Measurements on NiErSb (F-43m) find a = 6.267 Å (polycrystal, powder X-ray diffraction). With PBEsol, we obtain for half-Heusler NiErSb (F-43m) a density of 9.454 g/cm³, a mean distance to the nearest neighbour of 2.707 Å, a lattice constant a of 6.251 Å and a mean distance from the Sb site to its 4 nearest neighbours of 2.707 Å.

With PBEsol+SOC, we obtain for TiAg (Pm-3m) (on the lattice of TiRu) a density of states within about 0.2 eV of the Fermi level of 1.228 states/eV per atom, a largest spin moment on one atom of 0.506 μB and a largest orbital moment on one atom, in size of 0.003 μB.

With HSE06+D3, we obtain for ordered ZrSnS<sub>2.5</sub>Se<sub>1.5</sub> (P3m1) (at 2 GPa) a calculated band gap of 1.17 eV.

Calculations on Nb2Ru3Sn2 (R3m) with AM05 yield a volume of 17.2 Å³ per atom.